Crystal & Space group & Case & measured & Functional & Remark & Result \\
\hline
HfPtGe2(010) & Pmn21 & 11.7 Å thick layer & - & DFT-PBEsol & - & work function 3.94 eV \\
Ti3SnO8 & P3m1 & - & - & MACE-MPA-0 (machine-learned potential) & - & volume 26.1 Å³/atom \\
Zr2GeSi3(001) & C2/m & 7.4 Å thick layer & - & DFT-PBE & - & work function 4.23 eV \\
CdZn2S3 & I-4m2 & neutral S vacancy (next to 4 Zn), 30-atom cell & - & DFT-PBEsol & - & calculated widest gap near the Fermi level 1.869 eV; calculated gap between filled and empty levels 1.869 eV \\
In2Ga2AlAs5(100) & Imm2 & 6.2 Å thick layer & - & DFT-PBE & - & electron affinity 4.65 eV \\
TiTaNbC3 & I4mm & - & - & MACE-MPA-0 (machine-learned potential) & - & shear modulus (Hill average) 208.3 GPa; Young's modulus (Hill average) 514.4 GPa; elastic constant C11 591.6 GPa; elastic constant C12 235.4 GPa; elastic constant C13 146.3 GPa; elastic constant C33 668.3 GPa \\
stannite Cu2CdGeSe4(100) & I-42m & 11.5 Å thick layer & bulk Cu2CdGeSe4 (α, stannite type, I-42m): band gap 1.2 eV & DFT-PBEsol & - & calculated band gap 0.76 eV \\
fcc Fe(001) & Fm-3m & 3.5 Å thick layer & - & DFT-PBE & not the ground state & mean distance to the nearest neighbour 2.471 Å; distance between the film's outermost nuclei 1.891 Å; shortest distance between two atoms 2.471 Å \\
Al3Zn & Pm-3m & Cd-on-Al substitution, 1 out of 24 & - & DFT-PBE & - & lattice constant a 4.043 Å; mean distance from the doped site to its 12 nearest neighbours 2.914 Å; change in volume per atom 1.384 % \\
RuNbO4 & Cmmm & - & - & DFT-PBE & - & density of states within about 0.2 eV of the Fermi level 0.680 states/eV per atom \\
Sr2SeS & P4/mmm & - & - & r2SCAN+D3(BJ) & - & hole mass (harmonic mean over directions) 0.495 m_e; energy of mixing from SrSe and SrS in the Fm-3m structure 14.23 meV/atom \\
GaAl5P5As & Cm & - & - & DFT-PBE & - & lattice constant a 17.07 Å; lattice constant b 3.921 Å; lattice constant c 7.841 Å; β of the conventional cell 103.3 ° \\
NaLiC2 & Imm2 & - & - & DFT-PBE & - & volume 15.5 Å³/atom \\
zinc-blende GaP(110) & - & 11.7 Å thick layer & ionisation energy 6.01 eV ((110) face) & PBE0@PBE & - & ionization energy 6.11 eV \\
MgZnO2(11-20) & R-3m & 9.1 Å thick layer & - & DFT-PBE & - & ionization energy 4.87 eV \\
Sn3S2Se4 & Cm & two-dimensional (2D) nanosheet, 2 layers thick & - & SevenNet-0+D3(BJ) (machine-learned potential) & - & cleavage energy 0.33 J/m2 \\